- Pt2MgY (3 3 1) surface (No. 225): r2SCAN surface energy 1.22 J/m2
- TaUO5 (No. 17): r²SCAN+rVV10 net magnetic moment 0.00 μB/atom
- RbCr2OSe2 (P4/mmm): r²SCAN+rVV10 volume 19.9 Å³/atom
- VOsNa2O6 (No. 14): r2SCAN largest atomic moment 0.73 μB, magnetisation 0.00 T, size of the spin polarisation at Fermi level 0.0 %, lead of parallel spins over the best other order -101.4 meV per magnetic atom
- Mn3Si (No. 139): r2SCAN largest atomic moment 3.33 μB, magnetisation 0.26 T, size of the spin polarisation at Fermi level 77 %, lead of parallel spins over the best other order -159 meV per magnetic atom; vs observed: Mn3Si (Fm-3m): ordered moment = 1.72 μB (single crystal, for Mn, single-crystal neutron diffraction)
- Cr2AsO6 (No. 136): PBE net magnetic moment 0.00 μB/atom
- PaScBa2O6 (No. 225): r2SCAN energy given off on taking up CO2 1.89 eV per molecule, mass that the first step takes up as CO2 6.8 %
- Bi2B2O3Te3 (No. 150): r²SCAN+rVV10 density 6.03 g/cm³, cohesive energy 4.76 eV/atom
- LiB6C (No. 38): r2SCAN volume 7.4 Å³/atom
- PbNiMg (No. 62), NSP calculation: r2SCAN formation energy -0.09 eV/atom
- AlSbTe (No. 119): r²SCANh volume 44.0 Å³/atom
- AuRbCl3 (No. 12): HSE06 computed band gap 0.90 eV
- MnGdSrO4 (No. 107): r²SCAN+U+rVV10 (remark: the magnetic order is undecided) net magnetic moment 0.00 μB/atom
- Ag4SiO4 (No. 137), NSP calculation: r2SCAN density 5.01 g/cm³, cohesive energy 4.08 eV/atom
- Ac2SeF4 (No. 166): r²SCANh formation energy -4.16 eV/atom
- IrAcSi3 (No. 107): r2SCAN computed band gap 0.00 eV
- Sc6AlSnB2 (Fm-3m): PBE formation energy -0.46 eV/atom
- Cd3Au3Tb (No. 42): r2SCAN formation energy -0.46 eV/atom
- Fe2ThB2 (No. 139): r2SCAN formation energy -0.28 eV/atom
- InZnPbF7 (No. 1): HSE06 computed band gap 5.75 eV
- BiAgSe2 (No. 227): r²SCAN+rVV10 formation energy -0.33 eV/atom; vs observed: BiAgSe2 (P-3m1): formation enthalpy = -94.1 kJ/mol (298 K, EMF)
- Cs2AlF7 (P4/mmm): r2SCAN formation energy -2.82 eV/atom
- Sn3NdSb5 (No. 156): PBEsol (remark: 4f moments left out) net magnetic moment 0.00 μB/atom
- Ti2MoSbTe6 (P-3m1): LDA volume 24.8 Å³/atom